First-principles data

AlCuPtIr [F-43m, cubic]
functional: r²SCAN
phonon-limited resistivity at 300 K: 5.2 μΩ cm

Sn$_{3}$CuBa [I4mm, tetragonal]
functional: GGA-PBEsol
phonon-limited resistivity at 300 K: 17.1 μΩ cm

Al$_{3}$AuRh$_{2}$Zr$_{3}$ [P-62m, hexagonal]
functional: GGA-PBEsol
phonon-limited resistivity at 300 K: 36.3 μΩ cm

Sc3AlN [Cmmm]
functional: r²SCAN
phonon-limited resistivity at 300 K: 59.6 μΩ cm
experiment: Sc3AlN (Pm-3m): resistivity 41.2 μΩ cm (single crystal, film, 295 K)

MoTiSi$_{4}$ [C2/m, monoclinic]
functional: GGA-PBEsol
phonon-limited resistivity at 300 K: 14.5 μΩ cm

RuMoVTi [F-43m, cubic], on the lattice of TiVMoCo
functional: r²SCAN
phonon-limited resistivity at 300 K: 12.4 μΩ cm

GaAgBa [P4/nmm, tetragonal]
functional: GGA-PBEsol
phonon-limited resistivity at 300 K: 62.8 μΩ cm

Al$_{4}$CuPtSc$_{2}$ [Amm2, orthorhombic]
functional: GGA-PBEsol
phonon-limited resistivity at 300 K: 25.4 μΩ cm